DFT results

## RuNbO4 in Cmmm, at 5 GPa
PBE results
lattice constant a: 6.532 Å
b lattice parameter: 6.620 Å
c lattice constant: 3.101 Å
crystallographic density D_x: 6.390 g/cm3
mean nearest-neighbour (NN) spacing: 2.002 Å
shortest center-to-vertex distance in the O coordination polyhedron: 1.992 Å

## tetragonal Cs4NaLiSb2Cl12 in I4/mmm, #139
PBEsol results
lattice constant a: 10.63 Å
c lattice constant: 10.58 Å
crystallographic density D_x: 3.418 g/cm3
mean nearest-neighbour (NN) spacing: 2.819 Å
shortest center-to-vertex distance in the Cs coordination polyhedron: 3.750 Å
maximum first-shell bond length around cesium: 3.764 Å

## cubic ThO2 in Fm-3m, #225
r2SCAN results
lattice constant a: 5.602 Å
crystallographic density D_x: 9.977 g/cm3
mean nearest-neighbour (NN) spacing: 2.426 Å
shortest center-to-vertex distance in the Th coordination polyhedron: 2.426 Å
maximum first-shell bond length around thorium: 2.426 Å
measured: a = 5.597 Å (cubic), density = 10 g/cm³ (face-centered cubic, 298 K, x-ray)

## trigonal YScInN3 in P3m1, #156
LDA results
lattice constant a: 3.298 Å
c lattice constant: 7.882 Å
crystallographic density D_x: 6.502 g/cm3
mean nearest-neighbour (NN) spacing: 2.288 Å

## orthorhombic FePtPdNi in Pmmm, #47, ε_biax = -2.4% in the (001) plane
PBE results
lattice constant a: 3.585 Å
b lattice parameter: 3.751 Å
c lattice constant: 3.971 Å
crystallographic density D_x: 12.94 g/cm3
mean nearest-neighbour (NN) spacing: 2.594 Å
shortest center-to-vertex distance in the Pd coordination polyhedron: 2.594 Å

## ThRu2Ge2 in I4/mmm, +0.8% uniaxial strain along [110]
r2SCAN results
lattice constant a: 4.301 Å
c lattice constant: 9.893 Å
crystallographic density D_x: 10.52 g/cm3
mean nearest-neighbour (NN) spacing: 2.614 Å
shortest center-to-vertex distance in the Ge coordination polyhedron: 2.448 Å
maximum first-shell bond length around germanium: 2.609 Å

## tetragonal Mn3Zn2Al in P4/mmm, #123
PBE results
lattice constant a: 2.749 Å
c lattice constant: 10.68 Å
crystallographic density D_x: 6.635 g/cm3
mean nearest-neighbour (NN) spacing: 2.631 Å

## trigonal ordered Ga0.5Al0.5N in P3m1, #156
PBE results
lattice constant a: 3.173 Å
c lattice constant: 10.28 Å
crystallographic density D_x: 4.622 g/cm3
mean nearest-neighbour (NN) spacing: 1.925 Å
shortest center-to-vertex distance in the Ga coordination polyhedron: 1.947 Å
maximum first-shell bond length around gallium: 1.986 Å

## orthorhombic MoCo2B4 in Immm, #71, uniaxial [001] strain of -3%
PBE results
lattice constant a: 3.046 Å
b lattice parameter: 3.091 Å
c lattice constant: 12.06 Å
crystallographic density D_x: 7.514 g/cm3
mean nearest-neighbour (NN) spacing: 1.914 Å
shortest center-to-vertex distance in the B coordination polyhedron: 1.777 Å
measured: MoCo2B4 (Immm): a = 3.013, b = 3.072, c = 12.524 Å (single crystal, 293 K, single-crystal X-ray diffraction, on the paper's own axes)

## Zr5Sn3Se in P63/mcm, +1.6% biaxial strain in the (0001) plane
PBEsol results
lattice constant a: 8.679 Å
c lattice constant: 5.929 Å
crystallographic density D_x: 7.653 g/cm3
mean nearest-neighbour (NN) spacing: 2.854 Å
shortest center-to-vertex distance in the Zr coordination polyhedron: 2.713 Å
maximum first-shell bond length around zirconium: 3.186 Å

## monoclinic ordered Ge0.5Si4.5C2 in Cm, #8, ε_biax = +0.5% in the (100) plane
r2SCAN results
lattice constant a: 15.01 Å
b lattice parameter: 3.410 Å
c lattice constant: 8.499 Å
crystallographic density D_x: 3.097 g/cm3
mean nearest-neighbour (NN) spacing: 1.964 Å
shortest center-to-vertex distance in the C coordination polyhedron: 1.902 Å

## trigonal NbWS3Se in P3m1, #156, uniaxial [11-20] strain of -2%
PBE+D3(BJ) results
lattice constant a: 3.256 Å
c lattice constant: 12.15 Å
crystallographic density D_x: 6.812 g/cm3
mean nearest-neighbour (NN) spacing: 2.448 Å
shortest center-to-vertex distance in the Nb coordination polyhedron: 2.448 Å
maximum first-shell bond length around niobium: 2.462 Å

## cubic SrTiO3, uniaxial [111] strain of +2.4%
PBEsol results
lattice constant a: 3.913 Å
crystallographic density D_x: 5.090 g/cm3
mean nearest-neighbour (NN) spacing: 2.113 Å
shortest center-to-vertex distance in the Ti coordination polyhedron: 1.956 Å
maximum first-shell bond length around titanium: 1.956 Å
average strain perpendicular to the loading direction: -0.567 %
measured: unstrained SrTiO3 (Pm-3m): density = 5.13 g/cm³ (synthetic); unstrained SrTiO3 (cubic, Pm-3m): a = 3.9 Å

## monoclinic V2Cr2O5F7 in C2, #5
PBE+U results
lattice constant a: 9.289 Å
b lattice parameter: 5.204 Å
c lattice constant: 8.952 Å
angle β between the conventional lattice vectors a and c: 109.1 deg

## WMo6CrN8 in Pm
LDA results
lattice constant a: 4.848 Å
b lattice parameter: 2.799 Å
c lattice constant: 11.17 Å
crystallographic density D_x: 10.12 g/cm3
mean nearest-neighbour (NN) spacing: 2.105 Å
angle β between the conventional lattice vectors a and c: 90.03 deg

## trigonal ordered In0.5Al0.5N in P3m1, #156, ε_biax = +1% in the (11-20) plane
PBEsol results
lattice constant a: 3.326 Å
c lattice constant: 5.503 Å
crystallographic density D_x: 5.396 g/cm3
mean nearest-neighbour (NN) spacing: 1.961 Å
shortest center-to-vertex distance in the N coordination polyhedron: 1.877 Å
maximum first-shell bond length around nitrogen: 2.192 Å

## monoclinic V2W3C2N3 in Pm, #6, ε_biax = +3% in the (001) plane
LDA results
lattice constant a: 5.015 Å
b lattice parameter: 2.823 Å
c lattice constant: 7.380 Å
crystallographic density D_x: 12.15 g/cm3
mean nearest-neighbour (NN) spacing: 2.146 Å
shortest center-to-vertex distance in the W coordination polyhedron: 2.158 Å

## trigonal Ga6P5As in P3m1, #156
PBE results
lattice constant a: 3.907 Å
c lattice constant: 19.33 Å
crystallographic density D_x: 4.211 g/cm3
mean nearest-neighbour (NN) spacing: 2.394 Å

## tetragonal MgSnS2 in P4/nmm, #129, at a pressure of 2 GPa
r²SCAN+rVV10 results
lattice constant a: 4.870 Å
c lattice constant: 7.995 Å
crystallographic density D_x: 3.628 g/cm3
mean nearest-neighbour (NN) spacing: 2.567 Å
shortest center-to-vertex distance in the Mg coordination polyhedron: 2.442 Å
maximum first-shell bond length around magnesium: 2.442 Å

## tetragonal Fe3Co2Ni in P4/mmm, #123, uniaxial [001] strain of +3%
LDA results
lattice constant a: 2.770 Å
c lattice constant: 8.273 Å
crystallographic density D_x: 9.001 g/cm3
mean nearest-neighbour (NN) spacing: 2.390 Å
shortest center-to-vertex distance in the Fe coordination polyhedron: 2.385 Å
maximum first-shell bond length around iron: 2.784 Å

## Si2CGe in P-4m2, -2% biaxial strain in the (001) plane
PBE results
lattice constant a: 3.382 Å
c lattice constant: 5.211 Å
crystallographic density D_x: 3.924 g/cm3
mean nearest-neighbour (NN) spacing: 2.057 Å
shortest center-to-vertex distance in the C coordination polyhedron: 1.967 Å
maximum first-shell bond length around carbon: 1.967 Å

## orthorhombic Fe3Ni3AlSb in Amm2, #38, ε_biax = +1.5% in the (001) plane
PBEsol results
lattice constant a: 4.182 Å
b lattice parameter: 5.198 Å
c lattice constant: 8.989 Å
crystallographic density D_x: 8.368 g/cm3
mean nearest-neighbour (NN) spacing: 2.485 Å
shortest center-to-vertex distance in the Al coordination polyhedron: 2.549 Å

## orthorhombic CdHgZnTe3 in Imm2, #44, ε_biax = -3% in the (001) plane
r2SCAN results
lattice constant a: 4.384 Å
b lattice parameter: 4.393 Å
c lattice constant: 20.07 Å
crystallographic density D_x: 6.542 g/cm3
mean nearest-neighbour (NN) spacing: 2.731 Å
shortest center-to-vertex distance in the Te coordination polyhedron: 2.652 Å

## HfZrTi2O8 in Pmmm
PBE results
lattice constant a: 3.124 Å
b lattice parameter: 6.733 Å
c lattice constant: 6.769 Å
crystallographic density D_x: 5.755 g/cm3
mean nearest-neighbour (NN) spacing: 2.018 Å

## orthorhombic Si3GeSn2 in Imm2, #44, uniaxial [001] strain of +0.8%
r2SCAN results
lattice constant a: 4.090 Å
b lattice parameter: 4.119 Å
c lattice constant: 17.84 Å
crystallographic density D_x: 4.358 g/cm3
mean nearest-neighbour (NN) spacing: 2.484 Å
shortest center-to-vertex distance in the Ge coordination polyhedron: 2.447 Å

## monoclinic Ag2CO3, uniaxial [010] strain of -1.6%
r2SCAN results
lattice constant a: 3.178 Å
b lattice parameter: 9.504 Å
c lattice constant: 4.961 Å
crystallographic density D_x: 6.124 g/cm3
mean nearest-neighbour (NN) spacing: 1.597 Å
shortest center-to-vertex distance in the O coordination polyhedron: 1.286 Å
measured: Ag2CO3 (P21/m): a = 4.852, b = 9.549, c = 3.254 Å (295 K, synchrotron X-ray powder diffraction, on the paper's own axes); unstrained Ag2CO3 (P21/m): density = 6.08 g/cm³ (298 K)

## tetragonal AlAsO4 in I-4, #82
PBE results
lattice constant a: 5.173 Å
c lattice constant: 7.622 Å
crystallographic density D_x: 2.701 g/cm3
measured: AlAsO4 (trigonal, P3121): density = 3.25 g/cm³ (298 K)

## trigonal CdSiMoO6 in P312, #149, uniaxial [1-100] strain of +1.2%
PBEsol results
lattice constant a: 4.971 Å
c lattice constant: 4.773 Å
crystallographic density D_x: 5.453 g/cm3
mean nearest-neighbour (NN) spacing: 1.862 Å
shortest center-to-vertex distance in the Cd coordination polyhedron: 2.304 Å
maximum first-shell bond length around cadmium: 2.331 Å

## monoclinic LuSbPNF2 in Pm, #6, ε_biax = +0.8% in the (010) plane
PBE results
lattice constant a: 7.138 Å
b lattice parameter: 3.754 Å
c lattice constant: 8.377 Å
crystallographic density D_x: 5.671 g/cm3
mean nearest-neighbour (NN) spacing: 2.157 Å
shortest center-to-vertex distance in the Lu coordination polyhedron: 2.016 Å

## δ-AuSn in P63/mmc, #194
PBEsol results
lattice constant a: 4.330 Å
c lattice constant: 5.552 Å
crystallographic density D_x: 11.63 g/cm3
mean nearest-neighbour (NN) spacing: 2.818 Å
measured: a = 4.328, c = 5.523 Å (hexagonal), density = 11.74 g/cm³ (δ, NiAs type)

## monoclinic Hf2TiIrSi4 in Pm, #6
r2SCAN results
lattice constant a: 5.028 Å
b lattice parameter: 3.783 Å
c lattice constant: 6.562 Å
crystallographic density D_x: 9.444 g/cm3
mean nearest-neighbour (NN) spacing: 2.505 Å
angle β between the conventional lattice vectors a and c: 92.15 deg

## hexagonal VW4N5 in P-6m2, #187
PBE results
lattice constant a: 2.856 Å
c lattice constant: 14.24 Å
crystallographic density D_x: 14.14 g/cm3
mean nearest-neighbour (NN) spacing: 2.165 Å
shortest center-to-vertex distance in the N coordination polyhedron: 2.120 Å
maximum first-shell bond length around nitrogen: 2.232 Å